Computed values

## Li3Sb (space group Fm-3m)
revTPSS results
volume: 17.1 Å³ per atom
observed: volume 17.64 Å³/atom (diffraction)

## TaTiC (space group R3m)
GGA-PBE results
volume: 13.6 Å³ per atom

## KNa2CuO2 (space group I4mm), at 12 GPa
PET-OMat-S+D3(BJ) (machine-learned potential) results
volume: 13.5 Å³ per atom

## B2 RuAl (space group Pm-3m)
GGA-PBEsol results
volume: 13.2 Å³ per atom
observed: volume 13.39 Å³/atom (diffraction)

## 2H-SnS2
r²SCAN+rVV10 results
volume: 23.0 Å³ per atom

## rock salt CdSe
rSCAN results
volume: 22.9 Å³ per atom
observed: CdSe (P63mc): volume 28.05 Å³/atom (diffraction)

## SrMg2N2 (space group P-3m1), +0.8% uniaxial strain along [11-20]
GGA-PBEsol results
volume: 14.3 Å³ per atom

## PbHg2 (space group P6/mmm)
LDA results
volume: 24.2 Å³ per atom